VNb3C2N2 (space group P3m1) / MACE-MPA-0 (machine-learned potential) / G_Hill: 101.7 GPa / Young's modulus (Voigt–Reuss–Hill average): 275.0 GPa / elastic stiffness constant C11: 470.3 GPa / elastic stiffness constant C12: 226.9 GPa / elastic stiffness constant C13: 206.9 GPa / elastic stiffness constant C33: 577.0 GPa
lithium (space group I4/mmm) / PET-MAD-S 1.6 (machine-learned potential) / G_Hill: 8.19 GPa / Young's modulus (Voigt–Reuss–Hill average): 20.51 GPa / elastic stiffness constant C11: 29.04 GPa / elastic stiffness constant C12: 0.47 GPa / elastic stiffness constant C13: 11.46 GPa / elastic stiffness constant C33: 19.54 GPa; vs experiment: Li (Im-3m): shear modulus 4.24 GPa; Li (phase not stated): Young's modulus 11.5 GPa (83 K, low reliability)
Ge3Sn8C (space group P3m1) / MACE-MPA-0 (machine-learned potential) / G_Hill: 13.46 GPa / Young's modulus (Voigt–Reuss–Hill average): 36.61 GPa / elastic stiffness constant C11: 63.54 GPa / elastic stiffness constant C12: 35.02 GPa / elastic stiffness constant C13: 29.56 GPa / elastic stiffness constant C33: 75.76 GPa
ordered Hg0.75Zn0.25S0.75Te0.25 (space group Pm) / MACE-MPA-0 (machine-learned potential) / G_Hill: 14.27 GPa / Young's modulus (Voigt–Reuss–Hill average): 38.58 GPa / Poisson's ratio νH in the Hill approximation: 0.352 / longitudinal acoustic velocity (polycrystalline average): 3.052 km s⁻¹ / speed of sound (shear waves, polycrystal): 1.459 km s⁻¹ / θD^el: 161.7 K
beta′-TiCu4 / PET-OMat-S (machine-learned potential) / G_Hill: 47.81 GPa / Young's modulus (Voigt–Reuss–Hill average): 128.4 GPa / elastic stiffness constant C11: 176.5 GPa / elastic stiffness constant C12: 105.9 GPa / elastic stiffness constant C13: 124.1 GPa / elastic stiffness constant C33: 170.0 GPa
EuRu2SiP (space group I4mm) / PET-OMat-S (machine-learned potential) / G_Hill: 78.67 GPa / Young's modulus (Voigt–Reuss–Hill average): 189.0 GPa / elastic stiffness constant C11: 251.4 GPa / elastic stiffness constant C12: 84.33 GPa / elastic stiffness constant C13: 53.90 GPa / elastic stiffness constant C33: 126.5 GPa
Gd2O3 (space group P63/mmc) / DFT-HSE06 / G_Hill: 56.39 GPa / Young's modulus (Voigt–Reuss–Hill average): 148.6 GPa / elastic stiffness constant C11: 233.4 GPa / elastic stiffness constant C12: 137.3 GPa / elastic stiffness constant C13: 79.81 GPa / elastic stiffness constant C33: 186.8 GPa; vs experiment: Gd2O3 (C2/m): shear modulus 58.8 GPa (polycrystal, room-temperature moduli extrapolated linearly to zero porosity); Gd2O3 (phase not stated): Young's modulus 124 GPa (ceramic, containing about 2% Tb, sintered at 1500 C)
RhCu3Ag2 (space group Amm2) / PET-OMat-S (machine-learned potential) / G_Hill: 36.62 GPa / Young's modulus (Voigt–Reuss–Hill average): 100.7 GPa / Poisson's ratio νH in the Hill approximation: 0.375 / longitudinal acoustic velocity (polycrystalline average): 4.299 km s⁻¹ / speed of sound (shear waves, polycrystal): 1.923 km s⁻¹ / θD^el: 266.5 K
Föppl-structure lithium peroxide, relaxed from P63/mmc / DFT-PBEsol / G_Hill: 53.78 GPa / Young's modulus (Voigt–Reuss–Hill average): 131.4 GPa / elastic stiffness constant C11: 174.1 GPa / elastic stiffness constant C12: 59.96 GPa / elastic stiffness constant C13: 15.30 GPa
ordered Si0.5Ge0.5 (space group Pmma) / DFT (LDA) / G_Hill: 55.15 GPa / Young's modulus (Voigt–Reuss–Hill average): 134.7 GPa / Poisson's ratio νH in the Hill approximation: 0.221 / Vickers hardness (empirical model): 8.328 GPa / longitudinal acoustic velocity (polycrystalline average): 6.253 km s⁻¹ / speed of sound (shear waves, polycrystal): 3.743 km s⁻¹
SrCuSeF (space group P4/nmm) / DFT-PBEsol / G_Hill: 30.12 GPa / Young's modulus (Voigt–Reuss–Hill average): 78.70 GPa / elastic stiffness constant C11: 132.5 GPa / elastic stiffness constant C12: 31.77 GPa / elastic stiffness constant C13: 50.53 GPa
TeAsI (space group C2/m) / rev-vdW-DF2 / G_Hill: 7.78 GPa / Young's modulus (Voigt–Reuss–Hill average): 20.78 GPa / E − E(P3m1): 12.61 meV/atom / Poisson's ratio νH in the Hill approximation: 0.336 / harmonic mean of the directional hole effective masses: 0.717 m0
CrFeNi6 (space group P4/mmm) / PET-OMat-S (machine-learned potential) / G_Hill: 94.73 GPa / Young's modulus (Voigt–Reuss–Hill average): 238.5 GPa / elastic stiffness constant C11: 241.7 GPa / elastic stiffness constant C12: 126.8 GPa / elastic stiffness constant C13: 126.0 GPa / elastic stiffness constant C33: 244.1 GPa
Al3In3Se2S4 (space group P1) / PET-OMAD-S (machine-learned potential) / G_Hill: 24.12 GPa / Young's modulus (Voigt–Reuss–Hill average): 58.77 GPa / Poisson's ratio νH in the Hill approximation: 0.218 / longitudinal acoustic velocity (polycrystalline average): 3.766 km s⁻¹ / speed of sound (shear waves, polycrystal): 2.262 km s⁻¹ / θD^el: 270.5 K
NiGaSi2O6 (space group R3) / CHGNet 0.3.0 (machine-learned potential) / G_Hill: 99.72 GPa / Young's modulus (Voigt–Reuss–Hill average): 259.4 GPa / elastic stiffness constant C11: 395.7 GPa / elastic stiffness constant C12: 192.6 GPa / elastic stiffness constant C13: 128.8 GPa / elastic stiffness constant C33: 300.2 GPa
CdYPd5AsP (space group P4mm) / MACE-MPA-0 (machine-learned potential) / G_Hill: 31.69 GPa / Young's modulus (Voigt–Reuss–Hill average): 87.01 GPa / elastic stiffness constant C11: 154.7 GPa / elastic stiffness constant C12: 73.06 GPa / elastic stiffness constant C13: 106.1 GPa / elastic stiffness constant C33: 156.5 GPa